[RPBE] tetragonal Hg2SnSe4 in I-4, #82: computed band gap = 0.43 eV
[DFT-r2SCAN] cubic SrSnO3 in Pm-3m, at 4 GPa: computed band gap = 2.47 eV [experiment: SrSnO3 (Pnma) at ambient pressure: band gap 4.1 eV]
[PBE0@PBE] Nb2O5 in P21/m: computed band gap = 5.28 eV [experiment: Nb2O5 (phase not stated): band gap 3.4 eV (n-type)]
[HSE06@PBE] PbHgSeTe in P3m1, on the lattice of PbCdSeTe (remark: doubtful: the step to a band edge, which was taken from another method's bands, may not hold here): computed band gap = 0.22 eV